We ran r2SCAN+SOC on FePt2Ni [P4/mmm] (+2.25% shear strain between [110] and [001]) and found that its magnetic moment is 1.27 Bohr magnetons per atom.
We ran DFT (r2SCAN) on CoRu8 [I4/mmm, tetragonal] and found that its DOS within ~0.2 eV of EF is 1.094 states/eV per atom, its Voigt–Reuss–Hill shear modulus is 195.6 GPa, its E_VRH is 489.1 GPa, its elastic constant C11 is 620.6 GPa, its elastic constant C12 is 121.6 GPa and its elastic constant C13 is 235.8 GPa.
We ran hybrid DFT (HSE06) on MnFe2SiGe [P2/m, monoclinic] and found that its DOS within ~0.4 eV of EF is 0.350 states/eV per atom, its spin polarisation near the Fermi level is -26.69 % and its largest single-site spin moment (m_max) is 3.933 μ_B.
When Hf2ZrSiC4 [P3m1, trigonal] (ordered, space group P3m1, 30% unlike pairs) is calculated with rSCAN (remark: doubtful: it includes the strain energy of another functional's geometry), the configurational energy relative to the ordered P3m1 structure containing 20% unlike pairs is 0.827 meV/atom.
We ran DFT (r2SCAN) on Ta3Bi4 [I4/mmm, tetragonal] and found that its atomic volume is 26.5 Å^3/atom.
We ran PBEsol+DMFT on Mn2MoN [R-3m, rhombohedral] (remark: not the ground state) and found that its largest paramagnetic-state d-shell local moment at long times is 1.720 μ_B, its instantaneous d-shell moment (maximum over sites) is 2.541 μ_B and its quasiparticle mass enhancement is 4.157.
When UCoP2 [P4/nmm] is calculated with hybrid DFT (HSE06) (remark: doubtful), the atomic volume is 16.2 Å^3/atom.
When Ni3ZnO7 [R-3, rhombohedral] is calculated with DFT (PBEsol), the formation energy per atom is -0.91 eV/atom.
When C2N2S2Se [Pnma] is calculated with HSE06+D3(BJ), the computed energy gap is 3.31 eV.
When SrPtZnAs2 [I-4m2, tetragonal] is calculated with DFT (PBEsol), the formation energy per atom is -0.61 eV/atom.
When Ba4Ni [Pm-3m, cubic] is calculated with HISS, the computed energy gap is 0.00 eV.
We ran hybrid DFT (HSE06) on SrIr2Si2 [I4/mmm] (-3% uniaxial strain along [100]) and found that its DOS within ~0.2 eV of EF is 0.207 states/eV per atom.
We ran hybrid DFT (HSE06) on Li2BeSnSe4 [I-4, tetragonal] (at a pressure of 1 GPa) and found that its electron effective mass is 0.34 mₑ.
We ran DFT (PBEsol) on NaPuCO5 [P63/mmc, hexagonal] (biaxially strained by +2.4% in the (11-20) plane) and found that its relative change in the (11-20) interplanar spacing is -1.034 %.
In experiments on HfS2 (1T octahedral layered, P-3m1), the band gap is 1.96 eV. When hafnium disulfide (HfS2) [Fd-3m, cubic] is calculated with DFT-LDA, the computed energy gap is 0.47 eV.
We ran hybrid DFT (HSE06) on Co5Ni3Pt2 [Amm2] (+6.75% shear strain between [010] and [001]) and found that its computed energy gap is 0.00 eV.
We ran DFT (r2SCAN) on Zn5Ir6Al [Immm, orthorhombic] (-1% [100] uniaxial strain) and found that its lattice parameter a is 4.197 Å, its b is 6.042 Å, its c is 12.73 Å, its theoretical density is 15.51 g/cc, its average nearest-neighbor distance is 2.582 Å and its minimum first-shell distance around Ir is 2.573 Å.
When hexagonal ZrO [P-62m] (at 10 GPa) is calculated with DFT (r2SCAN), the ΔV/V is -4.248 %.
We ran DFT (r2SCAN) on Sn2C7Si [Cm, monoclinic] and found that its average distance from the C site to its 4 nearest neighbors is 1.850 Å.
We ran PBEsol+U+SOC on LaEu2Al6Ge6 [P-31m] and found that its DOS within ~0.4 eV of EF is 0.209 states/eV per atom, its largest single-site spin moment (m_max) is 6.684 μ_B and its maximum absolute m_orb over all atomic sites is 0.041 μ_B.
We ran DFT (PBEsol) on Ta3Si5C8 [P3m1, trigonal] and found that its DOS within ~0.4 eV of EF is 0.289 states/eV per atom.
When C20H12Cl2N4O4 [Cc, monoclinic] is calculated with PBEsol0, the computed energy gap is 3.07 eV.
We ran HSE06+D3(BJ) on SnPt2Se6 [C2/m, monoclinic] (-1% [010] uniaxial strain) and found that its computed energy gap is 1.00 eV.
When MnHgTe2 [R-3m] (spins tetrahedral) is calculated with DFT-LDA, the magnetic moment is 0.00 Bohr magnetons per atom.
We ran r2SCAN+rVV10 on In2STe2 [R-3m] and found that its DOS within ~0.2 eV of EF is 0.230 states/eV per atom.
We ran hybrid DFT (HSE06) on MgSn4N5 [Immm] and found that its DOS within ~0.2 eV of EF is 0.130 states/eV per atom.
We ran SevenNet-0 (machine-learned potential) on Ba2C2I [C2/c, monoclinic] (remark: doubtful: it relaxed to a cell whose proportions differ from the given one's by over 8%) and found that its atomic volume is 32.9 Å^3/atom.
In the lab, USb (Fm-3m) shows a formation enthalpy of -138.5 kJ/mol (298.15 K, direct reaction calorimetry). When B2 uranium antimonide is calculated with rVV10, the formation energy per atom is -0.29 eV/atom.
When Li3YSb2 [P-3m1, trigonal] is calculated with DFT (PBEsol), the atomic volume is 20.6 Å^3/atom.
We ran DFT (r2SCAN) on Y4InS3 [I4/mmm, tetragonal] and found that its DOS within ~0.2 eV of EF is 0.249 states/eV per atom, its Voigt–Reuss–Hill shear modulus is 48.80 GPa, its E_VRH is 121.3 GPa, its elastic constant C11 is 185.4 GPa, its elastic constant C12 is 25.22 GPa and its elastic constant C13 is 23.31 GPa.
When BaMgAgGa [R3m, rhombohedral] (at a pressure of 6 GPa) is calculated with CHGNet 0.3.0 (machine-learned potential), the atomic volume is 24.6 Å^3/atom.
We ran MACE-MPA-0 (machine-learned potential) on Co3Pd [Imm2, orthorhombic] and found that its bulk modulus B is 187 GPa.